When wurtzite cadmium telluride (space group P6_3mc) is calculated with Stillinger-Weber (force field) (remark: without LO-TO splitting), the highest Γ-point phonon frequency is 204 cm^-1. Measurements on CdTe (F-43m) find a highest zone-centre phonon of 141 cm⁻¹ (Raman scattering). When Ge4S3Te (space group R-3m) is calculated with PBEsol (remark: without LO-TO splitting), the highest Γ-point phonon frequency is 245 cm^-1. When intermetallic MnPtNi2 (space group Pmmm) is calculated with SevenNet-l3i5 (machine-learned potential) (remark: not the ground state; without LO-TO splitting), the highest Γ-point phonon frequency is 246 cm^-1. We ran SevenNet-0 (machine-learned potential) on Ba2ZrTiO6 (space group P4/mmm) (on the lattice of Sr2ZrTiO6) (remark: without LO-TO splitting) and found that its highest Γ-point phonon frequency is 786 cm^-1. We ran LDA on Tl2SeBr6 (space group Fm-3m) (remark: without LO-TO splitting) and found that its highest Γ-point phonon frequency is 233 cm^-1. We ran SevenNet-0 (machine-learned potential) on CdCu3S4 (cadmium copper sulfide) (space group P3m1) (remark: without LO-TO splitting) and found that its highest Γ-point phonon frequency is 294 cm^-1. When In2GaAs3 (space group Imm2) is calculated with PET-OMAD-S+D3(BJ) (machine-learned potential) (remark: without LO-TO splitting), the highest Γ-point phonon frequency is 257 cm^-1. We ran MACE-MPA-0 (machine-learned potential) on Pb4Zn2Se4TeS (space group Amm2) (remark: without LO-TO splitting) and found that its highest Γ-point phonon frequency is 281 cm^-1.